With r²SCAN, we obtain for a cadmium-for-zinc substitution (site 2 of 2) in ordered Mg₀.₂₅Zn₀.₇₅Te (Pmm2) (site fraction 1/12) a calculated largest energy gap near the Fermi level of 1.903 eV and a calculated gap between the highest occupied and lowest unoccupied levels of 1.903 eV. As measured, undoped Mg0.25Zn0.75Te (alloy, F-43m) has a band gap of 2.4 eV (UV-vis-NIR transmittance). Calculations on Si substituting for Sb (site 5 of 8) in Sb4Se3Te3 (Pm) (1 in 16) with PBEsol+D3 yield a calculated largest energy gap near the Fermi level of 0.210 eV and a calculated gap between the highest occupied and lowest unoccupied levels of 0.000 eV. Experiment gives undoped Sb2Se1.5Te1.5 (alloy) an optical gap of 0.09 eV (optical properties). With SCAN, we obtain for MgPb₃O₄ (P4mm) a calculated largest energy gap near the Fermi level of 1.868 eV and a calculated gap between the highest occupied and lowest unoccupied levels of 1.868 eV. With PBE+D3(BJ), we obtain for W₂MoS₄Se₂ (Cm) a calculated largest energy gap near the Fermi level of 0.845 eV and a calculated gap between the highest occupied and lowest unoccupied levels of 0.845 eV. Calculations on neutral oxygen at an interstitial site in carborundum (P3m1) (40 atoms/cell) with r²SCAN yield a calculated largest energy gap near the Fermi level of 1.754 eV and a calculated gap between the highest occupied and lowest unoccupied levels of 1.754 eV. In experiments on undoped SiC (phase not stated), the band gap is 2.3 eV (298 K, one of two polymorphs). With GGA-PBEsol, we obtain for a magnesium-for-lithium substitution (2-fold site) in trilithium nitride (P6/mmm) ((0001)-oriented, in-plane biaxial strain of +1%, 1 of 24 sites doped) a calculated largest energy gap near the Fermi level of 0.702 eV and a calculated gap between the highest occupied and lowest unoccupied levels of 0.000 eV. Experimentally, undoped Li3N (P6/mmm) has a band gap of 2.2 eV (300 K). With rSCAN, we obtain for ZrHf₂N₄ (R3m) a calculated largest energy gap near the Fermi level of 1.153 eV and a calculated gap between the highest occupied and lowest unoccupied levels of 1.153 eV. Calculations on a neutral P interstitial in Ga7P4As3 (R3) (42-atom cell) with GGA-PBEsol yield a calculated largest energy gap near the Fermi level of 0.743 eV and a calculated gap between the highest occupied and lowest unoccupied levels of 0.000 eV. Calculations on N substituting for O (4-fold site) in Ba2ZrPbO6 (I4/m) (16.7% N) with HSE (remark: doubtful) yield a calculated largest energy gap near the Fermi level of 0.865 eV. With r²SCAN, we obtain for a zirconium-for-scandium substitution in Sc₂InN₃ (Immm) (10% Zr doping) a calculated largest energy gap near the Fermi level of 1.483 eV and a calculated gap between the highest occupied and lowest unoccupied levels of 0.000 eV. Calculations on an oxygen-for-fluorine substitution in potassium hexafluoroplatinate (P3̄m1) (8.33% O doping) with HSE06@PBE (remark: doubtful) yield a calculated largest energy gap near the Fermi level of 2.288 eV. With HSEsol, we obtain for Bi₂Sb₄Te₉ (P1̄) a calculated largest energy gap near the Fermi level of 0.298 eV and a calculated gap between the highest occupied and lowest unoccupied levels of 0.298 eV.